LiMg₂ZnInO₅ (P1, no. 1) / r²SCAN / calculated band gap 2.5 eV
Hf₂Cd₂N (P3̄m1, no. 164), (0001) slab, slab: large / RPBE / adsorption energy of O by RPBE 1.06 eV
NaTi3ReRu2AlBi (I-4m2) / r²SCAN / formation energy -0.6 eV per atom
Sr₃SnSe₄ (Cmmm, no. 65), As substituting for Se / the study of a defect (r2SCAN+rVV10, against HSE06's band edges, with one trapped carrier's self-interaction removed) / defect's formation energy in mid-gap, under the growth that favours it 0.75 eV
Li₂SrBr₄ (P1̄, no. 2) / HSE06 / calculated least direct gap 5.76 eV
Ni₂Cu₂Zn₃Sn (R3̄m, no. 166) / HSE06 / density 8.73 g/cm³ / energy above competing phases 21 meV/atom
tungsten dinitride (P6₃/mmc, no. 194) / HSE06 / volume 9 Å³ per atom; vs expt.: WN2 (R-3m): volume 13.18 Å³/atom (diffraction)
bismuth trioxide (P1̄, no. 2) / r²SCAN / volume 18 Å³ per atom; vs expt.: Bi2O3 (P-421c): volume 16.88 Å³/atom (diffraction)